Simulation summary

compound & space group & system & method & remark & result & experimental value \\
\hline
Sc2GaBi3 & P-6m2 & -2.25% biaxial strain in the (11-20) plane & DFT (r2SCAN) & - & density of states within about 0.2 eV of the Fermi level 0.504 states/eV per atom & - \\
PbSnSTe & P4/mmm & - & DFT (PBE) & - & elastic constant C44 15.61 GPa; Poisson's ratio (Hill average) 0.249; longitudinal speed of sound in a polycrystal 3.468 km/s; transverse speed of sound in a polycrystal 2.005 km/s; elastic Debye temperature 211.7 K & - \\
W2CrO9 & Cmmm & on the lattice of W2MoO9 & DFT (r2SCAN) & doubtful & density of states within about 0.4 eV of the Fermi level 0.224 states/eV per atom & - \\
α-quartz GeO$_2$ & - & +2% (0001) biaxial strain & DFT (PBEsol) & doubtful & hole mass (harmonic mean over directions) 3.896 m_e & - \\
NaLiY$_2$Te$_4$ & Cm & - & SevenNet-l3i5 (machine-learned potential) & - & energy of formation -1.3 eV/atom & - \\
In$_5$AlN$_3$As$_3$ & Cm & - & SevenNet-0 (machine-learned potential) & - & shear modulus (Hill average) 15.73 GPa; Young's modulus (Hill average) 43.44 GPa & - \\
Ga & Cmce & -3.6% biaxial strain in (001), no Poisson relaxation & SevenNet-0 (machine-learned potential) & doubtful: it relaxed to a cell whose proportions differ from the given one's by over 8% & energy relative to the unstrained cell 16.28 meV/atom; mean in-plane stress, positive in tension -4.050 GPa & - \\
Pd$_3$AgCu$_2$Sn$_2$ & Pm & +1.6% biaxial strain in (001), no Poisson relaxation & WC & - & density of states within about 0.2 eV of the Fermi level 0.379 states/eV per atom; energy relative to the unstrained cell 7.554 meV/atom; mean in-plane stress, positive in tension 4.543 GPa & - \\
Cd$_3$Cu$_3$P$_4$ & P$\bar{4}$2m & - & DFT (r2SCAN) & - & density of states within about 0.2 eV of the Fermi level 0.509 states/eV per atom & - \\
3C-SiC & F-43m & - & DFT (PBE) & - & volume 11 Å³/atom & volume = 10.35 Å³/atom (diffraction) \\
PbSc$_2$Te$_4$ & R$\bar{3}$m & - & rVV10 & - & shear modulus (Hill average) 17.08 GPa; Young's modulus (Hill average) 43.64 GPa; elastic constant C11 64.53 GPa; elastic constant C12 20.48 GPa; elastic constant C13 19.44 GPa & - \\
InGaN$_2$ & P$\bar{4}$m2 & -3% (001) biaxial strain & DFT (r2SCAN) & - & energy relative to the unstrained cell 16.21 meV/atom; mean in-plane stress, positive in tension -6.782 GPa & - \\
TiAl & P2/m & +1.5% [001]/[010] shear strain & DFT (PBEsol) & - & density of states within about 0.2 eV of the Fermi level 0.710 states/eV per atom; energy relative to the unstrained cell 1.085 meV/atom; shear stress 1.442 GPa & - \\
Fe8Co5Ni3 & P2/m & -0.8% biaxial strain in the (001) plane & DFT (PBE) & - & lattice constant a 6.079 Å; lattice constant b 3.044 Å; lattice constant c 9.931 Å; density 8.348 g/cm³; mean distance to the nearest neighbour 2.449 Å; shortest distance from Co to its first shell of neighbours 2.433 Å & - \\
Sr$_2$ZrTiO$_6$ & Amm2 & under 6 GPa pressure & DFT (PBE) & - & theoretical band gap 2.6 eV & - \\
Ni$_2$Bi$_2$S$_3$Se$_3$ & R3 & - & optB88-vdW & - & density of states within about 0.2 eV of the Fermi level 0.684 states/eV per atom & - \\